MgZr2C (R3m) / DFT-r2SCAN / net magnetization: 0.00 μB/atom
ZrNiIr₂ (P4/mmm), 193Ir Mössbauer parameters / DFT-r2SCAN / ΔE_Q(Ir): 2.04 mm/s / electric field gradient (EFG) V_zz at iridium nuclei: 13.0 ×10²¹ V/m² / η_Q(Ir): 0.30
33R-carborundum (R3m), electrons as charge carriers / r²SCAN + SOC / thermopower S with 1e+18 carriers/cm³ at 900 K: -657 μV/K / thermopower S with 1e+19 carriers/cm³ at 900 K: -459 μV/K / thermopower S with 1e+20 carriers/cm³ at 900 K: -265 μV/K / thermopower S with 1e+21 carriers/cm³ at 900 K: -96 μV/K
Sr2Pd2Au (Immm) / DFT-r2SCAN / electric field gradient (EFG) V_zz at gold nuclei: -27.0 ×10²¹ V/m² / η_Q(Au): 0.97 / magnitude of e²qQ/h at the Au site: 357 MHz / highest nuclear quadrupole resonance frequency of gold: 204 MHz
CaNb₂O₄ (Pbcm), F-on-O substitution, Wyckoff position 4d (0.49, 0.64, 0.25), growth conditions most favorable for the defect / r²SCAN with HSE06 band edges (remark: further charges may be stable) / defect formation energy of the +1 charge state for E_F at the valence band edge: 1.12 eV / defect formation energy of the 0 charge state for E_F at the valence band edge: 2.25 eV
CdSn0.5Si0.5As2 (I-42d), random alloy / DFT-HSE06 / calculated E_gap: 0.78 eV
CoP₃ (cobalt triphosphide) (Im-3), S-on-P substitution / DFT-HSE06 / (0/−1) CTL above the VBM: 0.00 eV / (0/−1) CTL below the CBM: 0.19 eV
ZnCo2O4 (Fd-3m), on the r2SCAN+U structure / G₀W₀@r²SCAN, plus r²SCAN's shift by spin-orbit coupling / calculated E_gap: 2.57 eV; vs measured: ZnCo2O4 (Fd-3m): band gap 1.3 eV (film, x-ray photoemission and absorption with optical spectroscopy)
ScCo₂Al (Fm-3m) / r²SCAN + SOC / orbital magnetic moment of cobalt with spins along c: 0.026 μ_B / orbital magnetic moment of cobalt with spins along the a axis: 0.032 μ_B
YZnGe (P6₃/mmc), electrons as charge carriers / r²SCAN + SOC (remark: The undoped crystal's own electrons and holes change the coefficient by 10 μV/K or more up to 10²¹ per cm³ at 300 K, up to 10²¹ at 600 K and up to 10²¹ at 900 K, and the second set's often at heavier doping and lower temperature too. Those values hang on the overlap, and on giving electrons and holes the same relaxation time. r2SCAN can close a real gap. HSE06 gives these bands no gap) / thermopower S with 1e+18 carriers/cm³ at 300 K: -8 μV/K / thermopower S with 1e+19 carriers/cm³ at 300 K: -8 μV/K / thermopower S with 1e+20 carriers/cm³ at 300 K: -8 μV/K / thermopower S with 1e+21 carriers/cm³ at 300 K: -6 μV/K
ZrRh₂Au (P4/mmm), 197Au Mössbauer parameters / DFT-r2SCAN / ΔE_Q(Au): -0.88 mm/s / electric field gradient (EFG) V_zz at gold nuclei: -8.25 ×10²¹ V/m² / η_Q(Au): 0.00
Sr₂Cu₃AuAs₄ (P-4m2), 197Au Mössbauer parameters / DFT-r2SCAN / ΔE_Q(Au): -0.07 mm/s / electric field gradient (EFG) V_zz at gold nuclei: -0.67 ×10²¹ V/m² / η_Q(Au): 0.00
Pr(SO4)Cl (P21/c), at 300 K / DFT-r2SCAN / heat-capacity-weighted anharmonic linewidth (% of frequency): 3.1
Ba₂Ag₃AuIn₄ (P-4m2), 197Au Mössbauer parameters / DFT-r2SCAN / ΔE_Q(Au): 0.72 mm/s / electric field gradient (EFG) V_zz at gold nuclei: 6.82 ×10²¹ V/m² / η_Q(Au): 0.00
SnSb2Te4 (R-3m), 121Sb Mössbauer spectrum / r²SCAN+rVV10 / nuclear quadrupole coupling constant of antimony: 0.19 mm/s / electric field gradient (EFG) V_zz at antimony nuclei: -0.44 ×10²¹ V/m² / η_Q(Sb): 0.00
RbYHgI₆ (P312) / r²SCAN+rVV10 / electric field gradient (EFG) V_zz at mercury nuclei: -1.59 ×10²¹ V/m² / η_Q(Hg): 0.00 / magnitude of e²qQ/h at the Hg site: 14.9 MHz / highest nuclear quadrupole resonance frequency of mercury: 7.43 MHz